* sodium scandium tin oxide (NaScSnO4) in Pmc2_1, No. 26: DD-r²SCANH with spin-orbit coupling excess of the least direct gap over the band gap by DD-r2SCANH 0.12 eV
* Y2Mn5Co12 in R-3m: r2SCAN largest atomic moment 3.53 μB, magnetisation 1.64 T, size of the spin polarisation at Fermi level 31 %, lead of parallel spins over the best other order 34 meV per magnetic atom
* SrSeO4 in P21/c: r²SCAN+rVV10 net magnetic moment 0.0 μB per atom
* lanthanum indium telluride (La3InTe6) in Cmc2_1, No. 36: r²SCAN+rVV10 net magnetic moment 0.0 μB per atom
* Ba-Mg compound BaMg2 in P6_3/mmc, No. 194: revTPSS formation energy -0.1 eV per atom [experimental value: formation enthalpy -6.4 kJ/mol (Laves phase)]
* chalcopyrite copper gallium telluride: the study of doping limits (r²SCAN+rVV10, against HSE06's band edges) n-type doping limit below the conduction-band bottom 0.765 eV, p-type doping limit above the valence-band top -0.41 eV
* NaAu2Al2 in P4/nmm, (103) surface: r2SCAN work function 4.0 eV
* Li-In compound Li8In3 in R-3m, No. 166: r2SCAN net magnetic moment 0.0 μB per atom
* HfSb in Cmcm: r2SCAN volume 23 Å³ per atom
* Cs-K-Bi compound Cs4KBi4 in C2/m, No. 12: r²SCAN+rVV10 shear modulus 6 GPa, Young's modulus 15 GPa
* zinc orthotitanate in P4_322, No. 95: r²SCAN+rVV10 volume 11 Å³ per atom [experimental value: volume 10.81 Å³/atom (diffraction)]
* Ti-Rh-In compound Ti3Rh2In3 in P-62m, No. 189, (10-10) surface plane: r2SCAN surface energy 1.5 J/m²
* tetradymite-type Hf2PTe2: r²SCAN+rVV10 net magnetic moment 0.0 μB per atom
* Ti-Zn-Sn compound Ti6ZnSn in P-6m2, No. 187, (0001) surface plane: PBEsol surface energy 1.9 J/m²
* Pd-Au compound Pd7Au in Fm-3m, No. 225, (110) surface plane: r2SCAN surface energy 1.7 J/m²
* Li-Ag-Sn compound Li3Ag3Sn in P6_3/m, No. 176, (41-50) surface plane: r²SCAN+rVV10 work function 3.4 eV
* BaSr2Sn3O9 in C2: TASK theoretical band gap 3.0 eV
* cadmium molybdenum nitride (CdMoN2) in P6_3mc, No. 186: r²SCAN+rVV10 theoretical band gap 0.0 eV
* cubic scandium dodecaboride: r²SCAN+rVV10 volume 8 Å³ per atom [experimental value: volume 7.80 Å³/atom (diffraction)]
* barium lutetium oxide (Ba2Lu2O5) in Ima2, No. 46: HSE06 theoretical band gap 3.8 eV
* Y-Fe-Co compound Y2FeCo2 in Immm, No. 71: r2SCAN net magnetic moment 0.0 μB per atom
* Ca2TiWO6 in P21/c: r²SCAN+U (remark: the crystal is unstable) energy to give off O2 5.66 eV per molecule
* Ti2AlN in P63/mmc: r²SCAN, for its lowest face surface energy 1.87 J/m², work function 3.95 eV
* Ga4SnSb2Se in I-4: r²SCAN+rVV10 volume 28 Å³ per atom